DFT results

Task: estimate the DFT-PBE result for hexagonal ErCuSi (space group P63/mmc).
Answer: energy of formation -0.7 eV per atom

Q: What does r2SCAN+U give for MnHAsO4 (space group P21/m)?
A: The energy of formation is -1.5 eV per atom.
Experimentally, MnHAsO4 (phase not stated) has a formation enthalpy of -1102.5 kJ/mol (single crystal, 298.15 K).

Task: estimate the r2SCAN+rVV10 result for tetragonal K2PdI6 (space group I4/m).
Answer: energy of formation -0.9 eV per atom

Q: What does DFT (r2SCAN) give for hexagonal K2Au3Pb (space group P63/mmc)?
A: The energy of formation is -0.3 eV per atom.

Task: estimate the r2SCANh result for SrLaCuH6 (space group Cm).
Answer: energy of formation -0.5 eV per atom

Q: What does DFT (r2SCAN) give for Lu3S4 (space group Cmmm)?
A: The energy of formation is -2.3 eV per atom.

Task: estimate the r2SCAN+rVV10 result for monoclinic UO3·H2O (space group Cc) (spin-restricted).
Answer: energy of formation -2.3 eV per atom
In the lab, UO2(OH)2 (phase not stated) shows a formation enthalpy of -366.8 kcal/mol.

Q: What does DFT-PBE give for rhombohedral Y2Cu6Be9Al2 (space group R-3m)?
A: The energy of formation is -0.2 eV per atom.

Q: What does DFT (r2SCAN) give for orthorhombic CaScSiB7 (space group Pmc21)?
A: The energy of formation is -0.4 eV per atom.

Task: estimate the DFT-PBE result for tetragonal cadmium telluride (space group P4/nbm).
Answer: energy of formation -0.3 eV per atom
As measured, CdTe (F-43m) has a formation enthalpy of -102.6 kJ/mol, or -0.5317 eV/atom (298 K).

Q: What does DFT (r2SCAN) give for B2 HfRh?
A: The energy of formation is -0.9 eV per atom.
As measured, HfRh (Pm-3m) has a formation enthalpy of -191.6 kJ/mol (experimental value quoted from Topor and Kleppa).

Task: estimate the DFT (r2SCAN) result for monoclinic dichromium pentoxide (space group C2/c).
Answer: energy of formation -1.7 eV per atom